CaLaZnIn (F-43m) / PET-OMAD-S (machine-learned potential) / mean atomic volume: 26.6 Å3/atom
Ti2TaFe (I4/mmm) / MACE-MPA-0 (machine-learned potential) / mean atomic volume: 15.6 Å3/atom
Sc6Co3AsP2 (C2) / r2SCAN / mean atomic volume: 16.7 Å3/atom
TiBi4 (C2/c) / PET-MAD-S 1.6 (machine-learned potential) / mean atomic volume: 29.0 Å3/atom
CdCu2O3 (P2/m) / PBEsol (remark: doubtful: it relaxed to a cell whose proportions differ from the given one's by over 8%) / mean atomic volume: 11.6 Å3/atom
orthorhombic PtSi (Pnma) / r2SCAN / mean atomic volume: 15.1 Å3/atom; vs experimental value: volume = 14.95 Å³/atom (diffraction)
Ti2TaWAl8 (Pm) / GAM / mean atomic volume: 15.3 Å3/atom
LaY3Si4 (Cm) / PET-OMat-S (machine-learned potential) / mean atomic volume: 22.7 Å3/atom